First-principles data

SevenNet-0 (machine-learned potential) run on monoclinic C2H6O6 in P21/c (remark: doubtful: it includes the strain energy of another functional's geometry) finished: formation energy from the elements = -1.09 eV atom⁻¹ [experiment: formation enthalpy = -1426 kJ/mol (298 K, combustion calorimetry)]
DFT-r2SCAN run on orthorhombic Sr3NbN3 (strontium niobium nitride) in Cmcm (remark: without LO-TO splitting) finished: top zone-centre optical mode = 750 cm^-1
DFT-r2SCAN run on tetragonal Nb2N (niobium nitride) in I41/amd, at the lattice parameters of Mo2N finished: average nearest-neighbor distance = 2.118 Å, avg. NN distance at the Nb site (3 neighbors) = 2.128 Å
DFT-r2SCAN run on trigonal CaO6TeZr in P312 finished: incompressibility = 104 GPa